The (100) surface plane of LaPt3Ga4 [P4/mmm] (LaPtGa2 termination above Pt2Ga2) was studied in DFT-r2SCAN, where its work function equals 3.78 eV.

Experiment gives PbO (P4/nmm) a smallest direct gap of 2.84 eV (300 K, optical absorption). Experiment gives PbO (α-PbO litharge, tetragonal, P4/nmm) a band gap of 1.92 eV. PbO [P63mc] was studied in r²SCAN+rVV10, where its theoretical Eg (direct) equals 2.23 eV and its theoretical energy gap including spin-orbit interaction equals 1.82 eV.

Within DFT-r2SCAN, the (011) surface plane of Ca2MgPt2 [Immm] (Ca termination above Pt) is found to have a scalar surface stress ½ Tr f (positive if tensile) of 0.8 N/m.

Within DFT-r2SCAN, the (100) surface plane of orthorhombic perovskite SrZrO3 [Pnma] (2 O termination above SrO) is found to have an offset of occupied surface levels above the VB edge of 0.41 eV and a scalar surface stress ½ Tr f (positive if tensile) of 0.8 N/m.

Tm incorporated on the Cu sublattice in Cu2Ga2TeS3 [C2] was studied in r²SCAN with HSE06 band edges (remark: further charges may be stable), where its emission FWHM at 300 K for hole capture in charge state +1 equals 0.41 eV.

Within r²SCAN+rVV10, the (010) surface of Ba2Bi2O2Se3 [C2/m] (ending in Se (out of Ba2Bi2O2Se3) over Ba2Bi2O2Se2 (out of Ba2Bi2O2Se3) and Ba2Bi2O2Se3) is found to have a Se surface-atom displacement along the outward normal, referenced to the slab center of -0.26 Å.

Within DFT-r2SCAN, the (101) surface plane of NdRu2Ge2 [I4/mmm] (Ge termination above Ru) is found to have a scalar surface stress ½ Tr f (positive if tensile) of 1.6 N/m.

Within r²SCAN with HSE06 band edges, a Cd interstitial in HgCdO2 [C2/m] (remark: further charges may be stable; The perfect crystal gains by a distortion that a defect or a carrier set off in the larger supercell, so it is probably unstable at 0 K, and these numbers are for the undistorted form) is found to have a (2+/+) CTL above the VBM of 0.98 eV and a (2+/+) CTL below the CBM of 0.96 eV.

The (10-1) surface plane of SrRhSb [P21/c] (Rh termination above SrSb) was studied in r²SCAN+rVV10, where its surface formation energy equals 0.93 J/m².

Within r²SCAN+rVV10 with HSE06 band edges, Li on Zn's site in Sr2ZnP2 [Ibam] is found to have a (0/−) CTL above the VBM of 0.02 eV and a (0/−) CTL below the CBM of 1.38 eV.

Within r²SCAN+rVV10, PdCrTe4 [P2/m] is found to have a layer height h from lowest to highest nucleus of 3.24 Å, a layer-to-layer distance in the crystal of 5.56 Å and a shortest interatomic distance between layers of 3.43 Å.

The (102) surface of LaCuOSe [P4/nmm] (ending in CuO over Se) was studied in DFT-r2SCAN, where its offset of occupied surface levels above the VB edge equals 0.27 eV and its scalar surface stress ½ Tr f (positive if tensile) equals 1.2 N/m.

A neutral Pr-site vacancy in Pr2O3 [Ia-3] (24d site (0.28, 0, 0.25), Pr-rich conditions) was studied in DFT-r2SCAN, where its defect formation energy equals 12.73 eV.

One aluminum and one indium atom with their lattice sites swapped in In3AlSb4 [P-43m] (charge: 0) was studied in r²SCAN+rVV10, where its formation energy of a close antisite pair equals -0.02 eV.

Within r²SCAN with HSE06 band edges, Al incorporated on the Hf sublattice in Ba2HfTiO6 [P4mm] is found to have a (0/−) CTL above the VBM of 0.68 eV and a (0/−) CTL below the CBM of 3.37 eV.

O vacancy in TiSn2O4 [P42/mbc] (site 8g at 0.34 0.84 0.25) was studied in r²SCAN with HSE06 band edges (remark: further charges may be stable), where its number of unpaired electrons per defect of charge +2 equals 0.00 and its number of unpaired electrons per defect of charge +1 equals 1.

Within DFT-r2SCAN, the (100) surface plane of WO3 [Pbcm] (a half-occupied layer of O termination above W) is found to have a depth of empty surface states below the conduction band minimum of 0.25 eV and a scalar surface stress ½ Tr f (positive if tensile) of 2.9 N/m.

Within DFT-r2SCAN, the (103) surface plane of CoPd3Cu2 [P4/mmm] (CoPd3Cu2 termination above CoPd3Cu2) is found to have an on-site magnetic moment μ of the outermost Co atoms of 2.26 μ_B.

Within r²SCAN+rVV10, a randomly mixed alloy of (Bi0.625As0.375)2S3 [Pnma] is found to have a mean separation between nearest-neighbor bismuth and sulfur atoms of 2.76 Å and a mean separation between nearest-neighbor arsenic and sulfur atoms of 2.54 Å.

Within r²SCAN+rVV10 with HSE06 band edges, Sm incorporated on the Ag sublattice in Ag2In2SeS3 [C2] (optimal growth conditions for forming the defect) (remark: further charges may be stable) is found to have a defect formation energy at the valence band maximum (q = +2) of 0.49 eV, a defect formation energy at the valence band maximum (q = +1) of 1.76 eV and a defect formation energy at the valence band maximum (q = 0) of 3.08 eV.

Interstitial V in Mg2VN3 [Cmc21] was studied in r²SCAN with HSE06 band edges (remark: further charges may be stable), where its number of unpaired electrons per defect of charge +4 equals 1, its number of unpaired electrons per defect of charge +3 equals 2 and its number of unpaired electrons per defect of charge +1 equals 0.00.

The (10-11) surface of ErOs2 [P63/mmc] (ending in half a plane of Os over ErOs) was studied in DFT-r2SCAN, where its scalar surface stress ½ Tr f (positive if tensile) equals 2.8 N/m.

Within r²SCAN+rVV10, a randomly mixed alloy of Ca4BiAsO [I4/mmm] is found to have a volume per atom of 24.3 Å3/atom.

A defect pair of substitutional Au and an interstitial Na atom in Si-I was studied in DFT-HSE06 (remark: another spin is within 0.1 eV), where its total magnetisation (charge state +1) equals 1 μ_B and its total magnetisation (charge state 0) equals 0 μ_B.

The (111) surface plane of ZrCu4Ag [F-43m] (3 Cu termination above Ag and, on the other side, Zr termination above Cu) was studied in DFT-r2SCAN, where its average surface formation energy equals 1.83 J/m² and its tensile surface stress averaged over both faces and all in-plane directions equals 1.1 N/m.

Within r²SCAN+rVV10 on a learned potential's paths, diffusion of interstitial Li in KLiTe [P4/nmm] (ion charge: 1, path: the easiest that leads in all three directions) is found to have an energy barrier for 3D migration of 0.58 eV.

Within r²SCAN+rVV10, the (110) surface plane of InTeCl [P21/c] (Cl termination above TeCl, from the bulk band edges) is found to have an IP of 6.74 eV.

The (112) surface of EuSi2 [I41/amd] (ending in Si over Eu) was studied in DFT-r2SCAN, where its Si surface-atom displacement along the outward normal, referenced to the slab center equals -0.02 Å.

As on Si's site next to N on O's site in α-quartz SiO2 [P3221] was studied in DFT-HSE06 (remark: the host may rearrange around As_Si–N_O(-2)), where its binding energy for Fermi energy at the conduction band edge (positive = bound) equals -0.44 eV.

Ti on Al's site in MgAl2TiO6 [R3] (site 3a at 0 0 0.21) was studied in DFT-HSE06, where its (+/0) CTL above the VBM equals 4.15 eV, its (+/0) CTL below the CBM equals 1.09 eV, its (0/−) CTL above the VBM equals 4.32 eV and its (0/−) CTL below the CBM equals 0.92 eV.

Within DFT-HSE06, the (001) surface plane of BaIn2As2 [P2/m] (Ba termination above In, from the bulk band edges) is found to have an IP of 3.47 eV.

Interstitial H in Li3BO3 [P21/c] was studied in r²SCAN with HSE06 band edges, where its (+/−) CTL above the VBM equals 3.98 eV and its (+/−) CTL below the CBM equals 3.29 eV.